KNa2YCl6 (space group R3), -1.5% biaxial strain in the (0001) plane by DFT (PBEsol) => computed E_gap 5.32 eV
rhombohedral SnSc2Se4 (space group R-3m) by HSE06 hybrid DFT => computed E_gap 1.27 eV
orthorhombic Zr2CoNi3Ge3 (space group Amm2), +1% biaxial strain in the (001) plane by OFR2 => computed E_gap 0.00 eV
trigonal ScGe2SbTe5 (space group P3m1), +2% biaxial strain in the (0001) plane by HSE06 hybrid DFT => computed E_gap 0.61 eV
Ti3TaTl2C2 (space group P3m1), at 6 GPa by r2SCAN meta-GGA => computed E_gap 0.00 eV
rhombohedral CsBiSSe (space group R3m), -0.8% biaxial strain in the (0001) plane by DD-r2SCANH => computed E_gap 2.12 eV
rhombohedral zinc carbodiimide (ZnCN2) (space group R-3m), -2% uniaxial strain along [1-100] by HSE06 hybrid DFT => computed E_gap 3.26 eV; vs experiment: unstrained ZnCN2 (I-42d): band gap 4.32 eV (indirect gap)
monoclinic AgH4C2N3Te2 (space group P21/c) by revPBE0 => computed E_gap 4.00 eV
Ta3Mn8Mg (space group P3m1) by PBEsol+DMFT => computed E_gap 0.00 eV
cubic barium aluminum niobate (Ba2AlNbO6) (space group Fm-3m) by HSE06 hybrid DFT => computed E_gap 4.62 eV
orthorhombic Mg3PdAu5Zn3 (space group Imm2), +1.5% uniaxial strain along [100] by HSE06 hybrid DFT => computed E_gap 0.00 eV
cubic palladium monosilicide (PdSi) (space group Pm-3m), at 3 GPa by OFR2 => computed E_gap 0.00 eV; vs experiment: PdSi (B31, Pnma) at ambient pressure: band gap 0 eV (a metal, no gap)
orthorhombic NaHg (space group Pmma), at 4 GPa, started as Cmcm by DFT (PBEsol) => computed E_gap 0.00 eV
trigonal Cd4STe3 (space group P3m1) by TASK => computed E_gap 1.51 eV
K6Fe2O5 (space group Cm), +1.6% uniaxial strain along [001] by PBEsol0 => computed E_gap 3.32 eV
cubic titanium(III) phosphide (TiP) (space group Fm-3m) by HSE06 hybrid DFT => computed E_gap 0.00 eV
Sr6AlInO2 (space group Fm-3m), -1.5% biaxial strain in the (001) plane by DFT (PBEsol) => computed E_gap 0.00 eV
monoclinic GdY3Ga4O12 (space group Pm) by HISS => computed E_gap 6.84 eV
monoclinic InAl2Ga2P3As2 (space group Cm) by HSE06 hybrid DFT => computed E_gap 2.17 eV
orthorhombic Ag2POF5 (space group Imm2), on the lattice of Ag2AsOF5 by DD-PBE0 => computed E_gap 6.47 eV
tetragonal Li2MgSiS4 (space group I-4), +2% biaxial strain in the (001) plane, other dimensions held by HSE06 hybrid DFT => computed E_gap 4.56 eV
UVC2 (space group Pnma), +2.25% uniaxial strain along [001] by HSE06 hybrid DFT => computed E_gap 0.00 eV
rhombohedral Mg2GaBiO6 (space group R3) by HSE06 hybrid DFT => computed E_gap 2.86 eV
MgZn3Se3Te (space group R3m) by WC => computed E_gap 0.60 eV
orthorhombic sulfur(IV) oxide (SO2) (space group Aea2) by evGW0@r2SCAN => computed E_gap 7.50 eV
monoclinic TiAl5TaRe2 (space group Cm), on the lattice of TiAl5TaMn2 by AM05 => computed E_gap 0.00 eV
monoclinic RbCdInI4Br2 (space group C2), -0.75% biaxial strain in the (001) plane by DFT (PBEsol) => computed E_gap 1.97 eV
cubic xenon (Xe) (space group Fm-3m), at 4 GPa by r2SCAN+rVV10 => computed E_gap 6.66 eV; vs experiment: Xe (solid, Fm-3m) at ambient pressure: band gap 9.33 eV
monoclinic Pd3Co2In2 (space group C2/m) by DFT-LDA => computed E_gap 0.00 eV
Sn2H2Cl4 (space group P21/c) by r2SCAN+rVV10 => computed E_gap 3.67 eV
rhombohedral MgSc2SiO6 (space group R-3) by r2SCAN meta-GGA => computed E_gap 5.12 eV
B20 CrGe (space group P213), at 6 GPa by r2SCAN meta-GGA => computed E_gap 0.00 eV